DFT results

compound; space group; case; theory; result; experiment
Hf₂MoB₂ (hafnium molybdenum boride); Cmmm; -; anisotropic Eliashberg theory in PBEsol; Tc (aniso. Eliashberg) 0.6 K; -
xenotime-type LuPO₄; -; -; HSE; theoretical minimum direct band gap 8.09 eV; optical gap 8.6 eV (host exciton creation energy)
LaBeSi (lanthanum beryllium silicide); P6̄m2; -; isotropic Eliashberg theory in PBEsol; superconducting critical temperature Tc from the isotropic Eliashberg equations 6.6 K; -
Pd4PtGaAs; P4/mmm; -; r²SCAN; E_form -0.49 eV atom⁻¹; -
NbW intermetallic; Cmmm; -; r2SCAN, from the Fermi surface; average Drude plasma frequency 7.06 eV; -
AsSI; Pna2₁; -; r2SCAN+rVV10 with independent particles and r2SCAN+rVV10's gap; "IPA optical dielectric constant 8.28; spread in the absorption edge across light polarizations 0.07 eV"; -
MgIn₂F₄ (magnesium indium fluoride); I4/mmm; -; r²SCAN; net magnetization 0.00 μB/atom; -
HfZrO₂Se₂; R3m; -; HSE; theoretical Eg 2.25 eV; -
Nb₂In₇C (niobium indium carbide); R3̄m; -; r²SCAN; E_form -0.19 eV atom⁻¹; -
RuBe intermetallic; Pm3̄m; -; GGA-PBEsol; theoretical Eg 0.00 eV; -
LiBeB2N3; Cmcm; -; r2SCAN+rVV10; E_form -1.24 eV atom⁻¹; -
LaAuO₃ (lanthanum gold oxide); Pnma; -; HSE; theoretical Eg 2.58 eV; -
KLiCd₂Bi₂ intermetallic; P3̄m1; temperature: 300; scattering in proportion to the density of states in r2SCAN with spin-orbit coupling; thermoelectric power of the undoped compound at 300 K, with relaxation time inversely proportional to the density of states -109 μV/K; -
Rh3Te4; Cmce; -; r2SCAN+rVV10; E_form -0.36 eV atom⁻¹; -
SiN; Pnnm; -; r²SCAN; "volumetric mass density 2.80 g/cm3; cohesive energy 5.71 eV atom⁻¹"; SiN (phase not stated): density 3.17 g/cm³ (silicocyanogen, (Si2N2)x)
LuPd₂CdSb₂ (lutetium palladium cadmium antimonide); P4̄m2; -; r²SCAN; cell volume per atom 22.4 Å³/atom; -
TiH₃ (titanium hydride); Fm3̄m; -; time-dependent r2SCAN; TDDFT principal electron energy-loss peak position 22.2 eV; -
ThIrSn; P-62m; -; GGA-PBEsol; net magnetization 0.00 μB/atom; -
SrGa₃Sn intermetallic; I4mm; -; r²SCAN; theoretical Eg 0.00 eV; -
NaMgHfH₅ (sodium magnesium hafnium hydride); P3m1; -; r²SCAN; cell volume per atom 10.6 Å³/atom; -
AlVO₄ (aluminum vanadium oxide); Fd3̄m; -; r²SCAN; "volumetric mass density 3.60 g/cm3; decomposition energy ΔEd (compound minus competing phases) 164 meV/atom; cohesive energy 5.97 eV atom⁻¹"; -
cubic ZrOS; -; -; r2SCAN+rVV10; E_form -2.84 eV atom⁻¹; -
Na₂PdCl₄ (sodium palladium chloride); C2/m; no spin; r²SCAN; theoretical minimum direct band gap 1.53 eV; -
Cs₂TiCl₆ (cesium titanium chloride); Fm3̄m; -; r2SCAN+rVV10; "volumetric mass density 3.34 g/cm3; decomposition energy ΔEd (compound minus competing phases) -73 meV/atom; cohesive energy 3.83 eV atom⁻¹"; density 3.28 g/cm³ (298 K)